First-principles data

| crystal | space group | theory | result | observed |
|---|---|---|---|---|
| PtCo<sub>2</sub>Fe | I-4m2 | r²SCAN | average interband dielectric loss factor ε″ over the 800–2500 nm band 35 | - |
| C<sub>18</sub>H<sub>14</sub>BrNO<sub>2</sub> | P-1 | r2SCAN+rVV10 | m<sub>e</sub>* 4.40 m_0 | - |
| Ba<sub>4</sub>KCl<sub>10</sub> | C2/m | r2SCAN+rVV10 shifted to the HSE06 gap | direct-transition absorption onset at α = 10 × 10⁴ cm⁻¹ 2.11 eV; limiting efficiency of a 0.5-micrometre-thick solar cell based on the direct absorption spectrum 17.1 % | - |
| Cu<sub>7</sub>Pt | Fm-3m | r²SCAN | platinum electric field gradient (V<sub>zz</sub>) 0.00 ×10²¹ V/m² | - |
| C<sub>20</sub>H<sub>30</sub>N<sub>8</sub>O<sub>8</sub> | P-1 | r2SCAN+rVV10 shifted to the HSE06 gap | direct-transition absorption onset at α = 1 × 10⁴ cm⁻¹ 3.20 eV; computed optical absorption onset relative to E<sub>g</sub> 0.08 eV; direct-transition absorption onset at α = 10 × 10⁴ cm⁻¹ 4.02 eV; absorption coefficient at 589 nm from direct transitions 0.00 per μm; limiting efficiency of a 0.5-micrometre-thick solar cell based on the direct absorption spectrum 2.6 % | - |
| Ga<sub>2</sub>PdMgBa | Imm2 | r²SCAN | formation enthalpy -0.54 eV atom⁻¹ | - |
| Ga<sub>4</sub>Au<sub>4</sub>Sr<sub>3</sub> | Immm | r²SCAN | density of states at the Fermi level with spin-orbit coupling 0.52 per eV per atom | - |
| LiHoO2 | P21/c | r²SCAN | effective electron mass at 8° to the [10−1] direction 0.38 m_0; electron effective mass along b 0.52 m_0; effective electron mass at 9° to the [101] direction 0.54 m_0 | - |
| C<sub>9</sub>H<sub>9</sub>NO<sub>3</sub>S | P-1 | r2SCAN+rVV10 | m<sub>h</sub>* at 14° from [011] 9.7 m_0; hole effective mass at 8° from the a* axis 13 m_0; m<sub>h</sub>* at 14° from [01−1] 16 m_0 | - |
| C<sub>3</sub>H<sub>9</sub>IN<sub>6</sub>O | P-1 | r2SCAN+rVV10 | oxygen electric field gradient (V<sub>zz</sub>) -15.3 ×10²¹ V/m²; η<sub>Q</sub>(O) 0.74; O NQCC (absolute value) 9.44 MHz; highest zero-field quadrupole resonance frequency of the O nuclei 2.61 MHz; iodine electric field gradient (V<sub>zz</sub>) 6.15 ×10²¹ V/m²; η<sub>Q</sub>(I) 0.64 | - |
| Pd<sub>2</sub>NiSc<sub>5</sub> | Pbam | r²SCAN | ε<sub>2</sub> at 3 eV excluding the intraband (Drude) term 11; ε<sub>2</sub> at 5 eV excluding the intraband (Drude) term 7.3 | - |
| Be2SiO4 | R-3 | HSE06 | computed lowest direct bandgap 7.95 eV; computed SOC-corrected band gap 7.89 eV | band gap 8.5 eV (single crystal, 300 K, estimate from VUV reflection and luminescence excitation spectra) |